compound	space group	system	method	remark	magnetic moment [μB/atom]	measured
CuCr2S4	C2/m	-	LDA	not the ground state	0.3	CuCr2S4 (spinel, Fd-3m): saturation moment per atom 0.654 μB (4 K)
Ba2FeMoSe6	I4/m	-	HSE	doubtful	0.2	-
MgCoO2	P3m1	with the lattice vectors of MgMnO2	WC	-	0.8	-
CaCu5-type LaNi5	P6/mmm	+1% (0001) biaxial strain	GGA-PBE	-	0.2	-
Ca2NdIn	Fm-3m	-	GGA-PBE	-	1.2	-
IrCo2NiAl4	Pmm2	-	GGA-PBE	-	0.1	-
CeCuSn	P63mc	-	GGA-PBEsol	-	0.3	saturation moment per atom 0.3333 μB (in a saturating field, 5 K, VSM magnetisation at 80 kOe)
EuCu5InAl6	Imm2	-	PBE+U	-	0.0	-
RuNbO4	Cmmm	-	r²SCAN	-	0.2	-
B31 MnP	-	ε_[010] = +1.5%, uniaxial	GGA-PBE	-	0.7	unstrained MnP (Pnma): saturation moment per atom 0.65 μB (single crystal, 0 K)
RbYCr2O6	P4/mmm	magnetic moments reversed on every other (100) plane	HSE	-	0.0	-
tetragonal Mn2Sb	P4/nmm	-1.6% (001) biaxial strain	LDA	-	0.0	unstrained Mn2Sb (P4/nmm): saturation moment per atom 0.624 μB
MoCo2Al	P4/mmm	with the lattice vectors of TiCo2Al	GGA-PBEsol	-	0.7	-
K2CrMnF10	Pmc21	-	PBE+U	-	0.4	-
CoCuNi	P3m1	-	optB88-vdW	-	0.7	-
BaY2Cr2O7	C2/m	-	PBE+U	-	0.0	-
Sr2HfRuO6	I4/m	with the lattice vectors of Sr2TiRuO6	GGA-PBE	-	0.2	-
bcc Ni	-	-	WC+SOC	-	0.5	Ni (bcc, Im-3m): saturation moment per atom 0.52 μB (film, grown on GaAs(100), thickness up to 3.5 nm)
MnBi2Te4	-	freestanding sheet, in-plane εxx = εyy = +3%	GGA-PBEsol	-	0.7	-
Sr2HfMnO6	P4/mmm	20 GPa	r²SCAN	not the ground state	0.3	-
YMn6Ga6	Immm	-	GGA-PBE	-	0.0	-
NaFeF3	Cmcm	FM ordering	PBEsol+U	-	0.8	-
IrCo3	R-3m	-	vdW-DF-cx	-	1.2	-
CuGeO2	Cmc21	with the lattice vectors of SnGeO2	rev-vdW-DF2	-	0.1	-
TiVP2	Imm2	ε_biax = +2.4% in the (010) plane, all other strains zero	LDA	doubtful: the smearing may have much effect on the result	0.0	-
Co2HgCd	Fm-3m	-	revTPSS	not the ground state	0.0	-
MnFe2Pd3	Pmmm	-	GGA-PBE	-	1.8	-
NbMn2Al	Fm-3m	-	GGA-PBE	-	0.5	-
CdCoO2	P4/mmm	-	GGA-PBEsol	not the ground state	0.8	-
K3LiFe2F9	P4/mmm	-	r²SCAN	-	0.0	-
Cr2OSI2	Pmm2	2 GPa	rev-vdW-DF2	-	1.0	-
ScMn6GaGe5	P-6m2	-	GGA-PBE	-	0.9	-